Simulation summary

PBEsol gives the neutral tin vacancy (V(Sn)) (site 2 of 2) in Sn3SiO8 (space group Immm, #71) (36-atom cell) a calculated max. energy gap near EF of 0.844 eV and a calculated highest occupied to lowest unoccupied eigenvalue gap of 0.000 eV.
As measured, WSeS (P3m1) has an optical gap of 1.84 eV (film, 1 layer, photoluminescence band centre). PBEsol predicts that WSeS (space group P-6m2, #187) has a calculated max. energy gap near EF of 0.660 eV and a calculated highest occupied to lowest unoccupied eigenvalue gap of 0.660 eV.
r2SCAN gives the neutral zinc vacancy (V(Zn)) (site 3 of 4) in MgCdZn4O6 (space group Cm, #8) (36-atom cell) a calculated max. energy gap near EF of 1.314 eV and a calculated highest occupied to lowest unoccupied eigenvalue gap of 0.000 eV.
HSE06@PBE predicts that InAl3O6 (space group R3, #146) has a calculated max. energy gap near EF of 5.203 eV and a calculated highest occupied to lowest unoccupied eigenvalue gap of 5.203 eV.
Experiment gives undoped MgTe (β, wurtzite, P63mc) a band gap of 3.49 eV (direct). HSE06 predicts that tellurium-site phosphorus (P(Te)) in wurtzite MgTe (1 in 18) has a calculated max. energy gap near EF of 2.931 eV, a calculated highest occupied to lowest unoccupied eigenvalue gap of 0.170 eV, a net spin magnetization integrated over the cell of 1 μ_B and a maximum local spin moment of 0.159 μ_B.
PBE gives the neutral phosphorus vacancy (V(P)) in Ca4PBiO (space group I4mm, #107) (35-atom cell) (remark: doubtful: the moment doesn't fit the electron count, so bands are partly filled on this k-mesh) a calculated max. energy gap near EF of 0.652 eV and a calculated highest occupied to lowest unoccupied eigenvalue gap of 0.000 eV.
HSE06@PBE predicts that the neutral sulfur vacancy (V(S)) in Na2SO4 (V) (28-atom cell) (remark: doubtful) has a calculated max. energy gap near EF of 3.112 eV.
Experimentally, undoped HfO2 (monoclinic, P21/c) has a band gap of 5.8 eV. PBEsol gives oxygen-site fluorine (F(O)) (4-fold site) in monoclinic HfO2 (space group P21/c, #14) (12.5% F) a calculated max. energy gap near EF of 3.477 eV and a calculated highest occupied to lowest unoccupied eigenvalue gap of 0.075 eV.
HSE06@PBE gives the neutral indium vacancy (V(In)) in InGa2AlO6 (space group R3, #146) (40-atom cell) a calculated max. energy gap near EF of 2.311 eV, a calculated highest occupied to lowest unoccupied eigenvalue gap of 0.424 eV, a net spin magnetization integrated over the cell of 3 μ_B and a maximum local spin moment of 0.309 μ_B.
In the lab, Si0.5Ge0.5 (alloy, amorphous) shows an optical gap of 1.43 eV (film, hydrogenated a-Si,Ge:H, about 50 at.% Ge, magnetron sputtered, Tauc plot). PBEsol gives silicon-site antimony (Sb(Si)) in SiGe (space group Pmma, #51) (1 in 16) a calculated max. energy gap near EF of 0.270 eV and a calculated highest occupied to lowest unoccupied eigenvalue gap of 0.000 eV.
HSE06@PBE gives a sheet of H2Al2SO3 a calculated max. energy gap near EF of 2.517 eV and a calculated highest occupied to lowest unoccupied eigenvalue gap of 2.517 eV.
Experiment gives undoped GaS (beta, hexagonal layered, P63/mmc) a band gap of 2.62 eV (single crystal, 10 K, optical transmission). rev-vdW-DF2 gives sulfur-site phosphorus (P(S)) in 2H-GaS (1 in 16) (remark: doubtful: the moment doesn't fit the electron count, so bands are partly filled on this k-mesh) a calculated max. energy gap near EF of 1.017 eV and a calculated highest occupied to lowest unoccupied eigenvalue gap of 0.000 eV.
PBE predicts that a neutral In vacancy in Sc2InAl2N5 (space group R-3m) (40-atom cell) has a calculated max. energy gap near EF of 1.549 eV and a calculated highest occupied to lowest unoccupied eigenvalue gap of 0.000 eV.
When undoped AlSb (F-43m) is measured, the band gap is 1.63 eV (300 K). HSEsol gives a neutral aluminum-on-antimony antisite (Al(Sb)) in AlSb (space group P3m1, #156) (under +1% of biaxial strain in the (0001) plane, 36-atom cell) (remark: doubtful) a calculated max. energy gap near EF of 0.646 eV and a net spin magnetization integrated over the cell of 2 μ_B.
HSE06+D3(BJ) predicts that HZn2AsO5 (space group P-1) has a calculated max. energy gap near EF of 4.467 eV and a calculated highest occupied to lowest unoccupied eigenvalue gap of 4.467 eV.
In experiments on undoped SiO2 (hexagonal, P3121), the band gap is 8.9 eV (direct). HSE06@PBE predicts that a neutral O vacancy in alpha-quartz SiO2 (space group P3221) (27-atom cell) has a calculated max. energy gap near EF of 6.847 eV and a calculated highest occupied to lowest unoccupied eigenvalue gap of 6.847 eV.